Computed values

With HSE06, we obtain for Ag₃K₃Sb₂ (R-3m) a calculated minimum vertical gap between the valence and conduction bands of 1.66 eV.
Calculations on RuLiRb₂H₆ (P-3m1) with HSE06 yield a calculated minimum vertical gap between the valence and conduction bands of 2.48 eV.
With HSE06, we obtain for In₂CdGeN₄ (I-42m) a calculated minimum vertical gap between the valence and conduction bands of 1.15 eV.
With HSE06, we obtain for Li3SrCuN2 (I41md) a calculated minimum vertical gap between the valence and conduction bands of 1.53 eV and a calculated band gap in the presence of spin-orbit coupling of 1.32 eV.
Calculations on Li2AgF6 (P42/mnm) with r2SCAN yield a calculated minimum vertical gap between the valence and conduction bands of 0.68 eV.
Calculations on KTeF5 (Pbcm) with HSE06 yield a calculated minimum vertical gap between the valence and conduction bands of 7.01 eV.
With HSE06, we obtain for KLi₂O₃H₃ (Cmcm) a calculated minimum vertical gap between the valence and conduction bands of 6.09 eV.
With HSE06, we obtain for BeSiAsP (Cc) a calculated minimum vertical gap between the valence and conduction bands of 1.69 eV and a calculated band gap in the presence of spin-orbit coupling of 1.64 eV.
With r2SCAN, we obtain for LaNa₃O₃ (Pm-3m) a calculated minimum vertical gap between the valence and conduction bands of 1.34 eV.
With HSE06, we obtain for colquiriite-type CrCaLiF₆ a calculated minimum vertical gap between the valence and conduction bands of 6.08 eV, a crystallographic density Dx of 3.18 g/cc and an energy above the convex hull of competing phases of -20 meV atom⁻¹.
With HSE06, we obtain for orthorhombic BaSi2 (Pnma) a calculated minimum vertical gap between the valence and conduction bands of 1.40 eV and a calculated band gap in the presence of spin-orbit coupling of 1.28 eV. When BaSi2 (Pnma) is measured, the band gap is 1.3 eV (orthorhombic BaSi2 type, 300 K, indirect). When BaSi2 (Pnma) is measured, the smallest direct gap is 1.39 eV (film, 500 nm, 295 K, direct absorption edge from photocurrent spectrum).
With HSE06, we obtain for γ-In₂Se₃ a calculated minimum vertical gap between the valence and conduction bands of 1.95 eV and a calculated band gap in the presence of spin-orbit coupling of 1.86 eV. Experiment gives In2Se3 (P61) a band gap of 1.81 eV (γ) and a band gap of 2.0 eV (γ, approximate).